HISS gives MnPbTeO6 in P312, no. 149 (remark: not the ground state) a computed VBM–CBM gap of 2.74 eV.
HSE06 gives a (11-20)-oriented surface of manganese antimonate in P-31m, no. 162 (10.4 Å film) a computed VBM–CBM gap of 1.69 eV. As measured, MnSb2O6 (P321) has a band gap of 1.78 eV (nanostructure, photoacoustic spectroscopy).
TM gives Ba4Au3Zn in Pmm2, no. 25 a computed VBM–CBM gap of 0.00 eV.
mBEEF predicts that the (101) surface of TiNb2B2 in P4/mbm (11.5 Å film) has a computed VBM–CBM gap of 0.00 eV.
rev-vdW-DF2 predicts that a 2D slab of ZrTiS2Se2 in P2/m, no. 10 (1 layer) has a computed VBM–CBM gap of 0.00 eV.
HSE12 gives Mg2HgSe3 in Cc, no. 9 a computed VBM–CBM gap of 2.48 eV.
HSE06 gives Ta5Sn in Cmmm, no. 65 a computed VBM–CBM gap of 0.00 eV.
HSE06+D3 predicts that Sb2SSeTe in Cm, no. 8 has a computed VBM–CBM gap of 0.49 eV.
vdW-DF2 gives a (11-20)-oriented surface of SrCrF6 in R-3m, no. 166 (10.7 Å film) a computed VBM–CBM gap of 0.00 eV.
GW (G0W0 from r²SCAN) gives a (100)-oriented surface of beta-lead(IV) oxide (10.0 Å film) a computed VBM–CBM gap of 1.37 eV. Measurements on bulk PbO2 (β, P42/mnm) find an optical gap of 1.7 eV.
LDA predicts that a (11-20)-oriented surface of Li2TiN2 in P-3m1, no. 164 (9.1 Å film) has a computed VBM–CBM gap of 1.38 eV.
LDA predicts that a (001)-oriented surface of Pd2Al in Pnma, no. 62 (7.8 Å film) has a computed VBM–CBM gap of 0.00 eV.